moissanite-6H (SiC), +1% biaxial strain in the (11-20) plane | Vashishta (force field) | average volume per atom 10.4 Å^3/atom [experiment: unstrained SiC (6-layer polytype, P63mc): volume 10.36 Å³/atom (diffraction)]
WPtCd [P4/nmm], +3% biaxial strain in the (001) plane | DFT-r2SCAN | average volume per atom 17.4 Å^3/atom
CaLaAgCu [F-43m, #216] | DFT-r2SCAN | average volume per atom 24.8 Å^3/atom
Na2CdZnP2 [P-6m2] | MS2 | average volume per atom 21.3 Å^3/atom
3R-AgInO2, +2% uniaxial strain along [11-20] | SOGGA | average volume per atom 14.7 Å^3/atom [experiment: unstrained AgInO2 (R-3m): volume 14.63 Å³/atom (diffraction)]
Cd2MnI6 [P-31m] | r2SCAN+rVV10 | average volume per atom 35.1 Å^3/atom
W2TiMoS8 [Pmm2] | r2SCAN+rVV10 | average volume per atom 18.3 Å^3/atom
TiCoAgCu [F-43m] | DFT-PBEsol | average volume per atom 13.4 Å^3/atom
Cd5SSe3Te [R3m, #160] | PET-MAD-S 1.6 (machine-learned potential) | average volume per atom 29.3 Å^3/atom
Sr3OSe2 [P-3m1, #164] | mBEEF | average volume per atom 26.3 Å^3/atom
KBeN [Cmce, #64] | DFT-PBEsol | average volume per atom 13.5 Å^3/atom
Cs4AuCuAs2 [C2/m, #12], -0.75% uniaxial strain along [100] | DFT-r2SCAN | average volume per atom 35.8 Å^3/atom
Ga5P2As2Sb [R3m], at 1.5 GPa | PET-OMat-S+D3(BJ) (machine-learned potential) | average volume per atom 22.4 Å^3/atom
HAlSe2 [Cm, #8] | PET-OMAD-S (machine-learned potential) | average volume per atom 19.1 Å^3/atom
CdZnS2 [R3m], -1.6% uniaxial strain along [0001] | Stillinger-Weber (force field) | average volume per atom 22.0 Å^3/atom
PtAu [R-3m] | HISS | average volume per atom 16.2 Å^3/atom
Pb5C2Ge3 [R3m, #160], at 4 GPa | DFT-HSE06 | average volume per atom 24.6 Å^3/atom
CdI2-type PdTe2, -0.75% uniaxial strain along [0001] | DFT (LDA) | average volume per atom 23.3 Å^3/atom [experiment: unstrained PdTe2 (P-3m1): volume 23.90 Å³/atom (113 K, diffraction)]
Y2CrN [R-3m], -1.5% biaxial strain in the (0001) plane | HSE12s | average volume per atom 20.6 Å^3/atom
Ti2IrB2 [P4/mbm, #127] | DFT-PBEsol | average volume per atom 10.9 Å^3/atom
Zn6S5Te [Cm, #8] | PET-OMat-S (machine-learned potential) | average volume per atom 21.7 Å^3/atom
Al2NP [Pmc2_1, #26], -3% uniaxial strain along [010] | SevenNet-l3i5+D3(BJ) (machine-learned potential) | average volume per atom 14.0 Å^3/atom
TiAg5 [P-62m, #189] | DFT-PBEsol | average volume per atom 16.5 Å^3/atom
In2Al3P2As3 [R3m, #160] | DFT (LDA) | average volume per atom 23.5 Å^3/atom
NiAs-type ScTe [P6_3/mmc, #194] | MACE-MPA-0 (machine-learned potential) | average volume per atom 25.6 Å^3/atom
Zr3Nb3SiAs2 [P-62m] | SevenNet-0 (machine-learned potential) | average volume per atom 18.6 Å^3/atom
Ti2CoNi3Al6 [I4mm] | DFT-r2SCAN | average volume per atom 13.1 Å^3/atom
Ta2Ti3C2N3 [P3m1, #156] | DFT-PBEsol | average volume per atom 10.3 Å^3/atom
AlGe2Sb [I-42d, #122], -0.8% biaxial strain in the (001) plane | CHGNet 0.3.0 (machine-learned potential) (remark: doubtful: it relaxed to a cell whose proportions differ from the given one's by over 8%) | average volume per atom 26.3 Å^3/atom
TiWGe4 [F222] | DFT-PBEsol | average volume per atom 15.2 Å^3/atom
Zr2N2Se [P63/mmc], at 12 GPa | HISS | average volume per atom 14.2 Å^3/atom
CdZn7S8 [P3m1, #156] | DFT-PBEsol | average volume per atom 19.9 Å^3/atom